Computed values

wurtzite-derived Mg2PN3, +2% isotropic strain within the (100) plane
functional: r²SCAN
cell volume per atom: 11.0 Å³ per atom
observed: unstrained Mg2PN3 (Cmc21): volume 10.87 Å³/atom (diffraction)

TaBSe in R-3m
functional: LDA
cell volume per atom: 14.4 Å³ per atom

VCu2TeS3 in Cm
functional: HISS+SOC
DOS near EF (about ±0.2 eV): 0.403 states/eV per atom

AgPd8 in I4/mmm
functional: BEEF-vdW
cell volume per atom: 16.0 Å³ per atom

Al4Cu2RuIr in P3m1
functional: PET-OMat-S (machine-learned potential)
stiffness matrix element C44: 45.51 GPa
ν (Hill average): 0.364
polycrystalline longitudinal elastic wave velocity vl: 5.189 km/s
isotropic aggregate VS: 2.400 km/s
Debye temperature ΘD from the average sound velocity: 328.4 K

InCu2W in P4/mmm
functional: r²SCAN
DOS near EF (about ±0.2 eV): 0.316 states/eV per atom
average Fermi velocity: 6.418 10⁵ m/s
intraband plasma frequency ωp (isotropic average): 5.311 eV
bare in-plane plasma frequency ωp,ab: 5.483 eV
Drude ħω_p (c-axis component): 4.952 eV
ρ × λ (directional average): 13.36 10⁻¹⁶ Ω m²

Ba2AlSi3 in Imm2
functional: optB88-vdW
cell volume per atom: 26.9 Å³ per atom

ZnMgTe2 in Pmc2_1, +2.4% isotropic strain within the (100) plane
functional: PBEsol
theoretical min. direct gap: 1.359 eV

SnSrBaGe in Amm2
functional: HSE06
lowest q = 0 optical phonon frequency ν_opt (minus sign if imaginary): 65.56 1/cm

bixbyite yttria
functional: LC-ωPBE+SOC
theoretical min. direct gap: 10.99 eV
observed: band gap 5.6 eV (approximate)

ZnNb2C in P6_3/mmc, +1% isotropic strain within the (10-10) plane
functional: r²SCAN
cell length c: 13.77 angstrom
mass density: 7.432 g/cm^3
mean nearest-neighbor separation: 2.349 angstrom
minimum first-shell distance around C: 2.173 angstrom
longest C bond length in the first coordination shell: 2.184 angstrom
(10-10) out-of-plane strain: -0.766 %

AuRb2Cl in Fm-3m
functional: HSEsol
bulk modulus B: 16 GPa

LaPdZn2 in R3m
functional: AM05
DOS near EF (about ±0.2 eV): 0.646 states/eV per atom
average Fermi velocity: 4.620 10⁵ m/s

AgZn2AlS3O in Cm
functional: PBEsol
ΔEf: -0.96 eV per atom

BiSc3SeTe5 in Cm, +1% isotropic strain within the (100) plane
functional: r2SCAN+rVV10
strain energy: 1.632 meV atom⁻¹
average in-plane normal stress (+ tensile, − compressive): 0.864 GPa

Ga2AgNaTe4 in I-4
functional: SOGGA
directionally averaged hole effective mass (harmonic mean): 0.218 m_e
frequency of the highest optical mode at Γ in the computed cell: 208.3 1/cm